trigonal Sn2Ge7Si3 (space group P3m1), +4.5% shear, axes [1-100] and [11-20] by DFT-LDA → calculated band gap E_g 0.00 eV
Y4N2Br3Cl3 (space group Cm) by DFT-LDA → calculated band gap E_g 1.79 eV
chalcopyrite AgGaS2 by WC → calculated band gap E_g 1.03 eV; vs experiment: band gap 2.65 eV
CaBi2O6 (space group P-31m), -1% biaxial strain in the (0001) plane by rVV10 → calculated band gap E_g 1.42 eV
tetragonal RbK2H2F (space group I4/mmm) by M08-SO → calculated band gap E_g 6.68 eV
Ti3Ru (space group Immm), -2% biaxial strain in the (001) plane by DFT-LDA → calculated band gap E_g 0.00 eV
1T-TiTe2 (space group P-3m1), +1.5% uniaxial strain along [1-100], other dimensions held by HSE06+D3(BJ) → calculated band gap E_g 0.00 eV; vs experiment: unstrained TiTe2 (P-3m1): band gap 0 eV (metallic, no gap)
Ge2HfN4 (space group R3m) by r2SCAN meta-GGA → calculated band gap E_g 1.43 eV
trigonal KRhS2 (space group P-3m1) by HSE06 hybrid DFT → calculated band gap E_g 2.28 eV
rhombohedral CsCu2BiCl6 (space group R-3) by r2SCAN+D4 → calculated band gap E_g 2.34 eV
monoclinic Sr5BaO6 (space group C2/m) by HSE06 hybrid DFT → calculated band gap E_g 4.41 eV
trigonal ordered SnTe1.25Se0.75 (space group P3m1) by BEEF-vdW → calculated band gap E_g 0.00 eV
monoclinic BaAs3 (space group C2/m) by DFT (PBEsol) → calculated band gap E_g 0.00 eV
orthorhombic PtAg2Cu (space group Cmmm) by HSE06 hybrid DFT → calculated band gap E_g 0.00 eV
cubic Zr3GeO8 (space group P-43m) by DFT-LDA → calculated band gap E_g 4.10 eV
tetragonal Co2AuSi2 (space group P4/mbm) by HSE06 hybrid DFT → calculated band gap E_g 0.00 eV
monoclinic ordered Mg0.25Hg0.75S0.5Te0.5 (space group Pm), +1.6% biaxial strain in (001), no Poisson relaxation by HSE06 hybrid DFT → calculated band gap E_g 0.42 eV
tetragonal Nb4Co (space group I4/m) by DFT-LDA → calculated band gap E_g 0.00 eV
tetragonal V4RhAu3 (space group I4/mmm) by HSE12 → calculated band gap E_g 0.00 eV
orthorhombic ordered Na2InP0.5Sb0.5 (space group Amm2), with the lattice vectors of Na4Ag2PSb by HSE06 hybrid DFT → calculated band gap E_g 0.00 eV
tetragonal LuIrSi3 (space group I4mm) by HSE06 hybrid DFT → calculated band gap E_g 0.00 eV
rhombohedral Mo2N (space group R-3m), external pressure of 8 GPa by WC → calculated band gap E_g 0.00 eV; vs experiment: Mo2N (phase not stated) at ambient pressure: band gap 0 eV (a metal, no gap)
BAl4As4Sb (space group Imm2) by HSE06 hybrid DFT → calculated band gap E_g 1.10 eV
rhombohedral Ba2BiSbO6 (space group R-3) by HSE06 hybrid DFT → calculated band gap E_g 2.92 eV
SrYAgSe3 (space group Cmcm) by mBJ → calculated band gap E_g 1.93 eV
bromellite (BeO), +5.4% shear, axes [0001] and [1-100] by r2SCAN-L → calculated band gap E_g 7.91 eV; vs experiment: unstrained BeO (wurtzite, P63mc): band gap 10.6 eV
monoclinic TiNb5N3 (space group Cm) by vdW-DF3-opt2 → calculated band gap E_g 0.00 eV
orthorhombic ordered In0.25Ga0.5Al0.25As (space group Amm2) by r2SCANh → calculated band gap E_g 1.36 eV
triclinic Cu2ZnGeTe2Se2 (space group P1) by HSE06 hybrid DFT → calculated band gap E_g 0.86 eV
tetragonal BaAu3Ge (space group I4mm) by DFT (PBEsol) → calculated band gap E_g 0.00 eV
monoclinic Ba2Nb2O7 (space group C2/m) by CAM-B3LYP → calculated band gap E_g 8.74 eV
monoclinic ordered Sn0.5Si2Ge0.5C2 (space group Cm) by HISS → calculated band gap E_g 0.00 eV